Computed values

According to HSE06, Pb3Cd2S2Te3 (space group R3m) has a calculated band gap of 0.68 eV.

At the r²SCAN level, IrNb5 (space group P2/m) shows a calculated band gap of 0.00 eV.

According to PET-OMAD-S (machine-learned potential), AlIn2NAs2 (space group P3m1) has a shear modulus (Hill average) of 29.89 GPa, a Young's modulus (Hill average) of 78.81 GPa, an elastic constant C11 of 113.5 GPa, an elastic constant C12 of 50.18 GPa, an elastic constant C13 of 45.75 GPa and an elastic constant C33 of 143.0 GPa.

At the PBEsol level, Ta2NbTi3C3 (space group P3m1) shows a density of states within about 0.2 eV of the Fermi level of 1.020 states/eV per atom.

According to PBEsol, chalcopyrite AlAgS2 ((110) plane strained biaxially by -1.2%) (remark: without LO-TO splitting) has a highest zone-center phonon frequency of 443 cm-1.

According to optB88-vdW, argutite (GeO2) has a calculated band gap of 1.12 eV. Experiment gives it a band gap of 4.6 eV (rutile, single crystal, spectroscopic ellipsometry).

At the r²SCAN level, LaGe2 (space group R-3m) shows a calculated band gap of 0.00 eV. Experimentally, LaGe2 (phase not stated) has a band gap of 0 eV (a metal, no gap).

According to HSE12s, SrZn2O3 (space group Cmmm) has a volume of 13.8 Å³/atom.